{"compound": "In3AlNAs3", "space_group": "Cm", "method": "r2SCAN+D3(BJ)-ATM", "cell volume per atom [Å3/atom]": 23}
{"compound": "Ag2NiCu", "space_group": "P4/mmm", "method": "PET-OMat-S (machine-learned potential)", "stiffness matrix element C44 [GPa]": 69.34, "νH": 0.367, "longitudinal wave speed cL in a polycrystal [km/s]": 4.165, "transverse sound velocity vt of the polycrystalline aggregate [km/s]": 1.910, "Debye temperature from elastic wave velocities [K]": 263.3}
{"compound": "Ag3SbO4", "space_group": "R3c", "method": "r²SCAN", "near-Fermi-level density of states (DOS, window half-width ≈ 0.4 eV) [states/eV per atom]": 0.363}
{"compound": "ordered GaP0.25As0.25Sb0.5", "space_group": "P3m1", "method": "PBEsol", "softest optical mode frequency at q = 0 (negative if unstable) [cm^-1]": 36.19, "average lattice thermal conductivity at 300 K [W/(m·K)]": 14.52, "κ_lat ⊥ c at 300 K [W/(m·K)]": 16.47, "κL along the c axis at 300 K [W/(m·K)]": 10.60, "directionally averaged lattice thermal conductivity at 300 K without isotope scattering [W/(m·K)]": 14.76}
{"compound": "HfPd2Zn", "space_group": "P63/mmc", "method": "PBEsol", "formation energy [eV per atom]": -0.6}
{"compound": "ordered WSe1.5Te0.5", "space_group": "P3m1", "system": "+3% biaxial strain in the (0001) plane, other dimensions held", "method": "evGW0@r2SCAN", "calculated minimum direct energy gap [eV]": 1.225}
{"compound": "LuBiO2S", "space_group": "P3m1", "method": "PBEsol", "bulk modulus [GPa]": 120}
{"compound": "Fe5Ni", "space_group": "P4/mmm", "system": "+1.5% uniaxial strain along [001]", "method": "HISS", "remark": "not the ground state", "calculated bandgap [eV]": 0.0}
{"compound": "ordered HgS0.25Se0.25Te0.5", "space_group": "R-3m", "system": "at 1.5 GPa", "method": "HSE06", "cell volume per atom [Å3/atom]": 25}
{"compound": "ordered Zr2In0.5Ga0.5", "space_group": "I422", "method": "r²SCAN", "density ρ [g/cm3]": 7.004, "⟨dNN⟩ [Å]": 2.870, "a [Å]": 6.869, "c [Å]": 5.521, "⟨d⟩ from the In site to its 2 NNs [Å]": 2.760}
{"compound": "PtSn2", "space_group": "Pnnm", "experiment": "PtSn2 (Fm-3m): volume = 22.25 Å³/atom (diffraction)", "method": "r2SCAN+D3(BJ)+SOC", "cell volume per atom [Å3/atom]": 23}
{"compound": "TaZr3CN3", "space_group": "P4mm", "method": "PBEsol", "remark": "without LO-TO splitting", "highest Γ-point phonon frequency [cm^-1]": 601}